Computed values

We ran vdW-DF on Zr3S2Se2Te2 [P3m1] and found that its density of states within about 0.2 eV of the Fermi energy is 0.228 states/eV per atom.
When Ag2ZnSnS4 [P-42c] is calculated with MACE-MPA-0 (machine-learned potential), the atomic volume is 24 Å3/atom.
When Ta2IrAl5 [C2/m] (+3.6% uniaxial strain along [010], other dimensions held) is calculated with HSE06 hybrid DFT, the calculated band-gap energy is 0.0 eV.
We ran DFT-LDA on SrMg2Pt [Cmcm] (remark: doubtful: it includes the strain energy of another functional's geometry) and found that its enthalpy of formation is -0.6 eV/atom.
When IrCo3 [Imm2] is calculated with r2SCAN meta-GGA, the magnetic moment is 1.4 Bohr magnetons per atom.
We ran DFT (PBEsol) on Sn7Si2C3 [Cm] and found that its density of states within about 0.4 eV of the Fermi energy is 0.155 states/eV per atom.
When BaPd2Si [Pmmn] is calculated with DFT (PBEsol), the enthalpy of formation is -0.7 eV/atom.
We ran DFT (PBEsol) on Ti6Si2BC [C2/m] (+1% biaxial strain in the (001) plane) and found that its density of states within about 0.2 eV of the Fermi energy is 0.671 states/eV per atom, its E_strain is 2.604 meV per atom and its mean biaxial stress (tension positive) is 3.035 GPa.
We ran PET-OMAD-S (machine-learned potential) on MgCdZn2S4 [I-42m] (+2.25% biaxial strain in the (001) plane) and found that its atomic volume is 22 Å3/atom.
We ran MVS on ThPb [Pm-3m] (remark: doubtful) and found that its average Fermi velocity is 3.471 10⁵ m/s.
When Ni5PbGe [P4/mmm] is calculated with MACE-MPA-0 (machine-learned potential), the bulk elastic modulus is 141 GPa.
We ran r2SCAN+D3(BJ) on CdS [R-3m] and found that its calculated direct band gap is 1.258 eV. In the lab, CdS (P63mc) shows a band gap of 2.58 eV (at 1.3 K).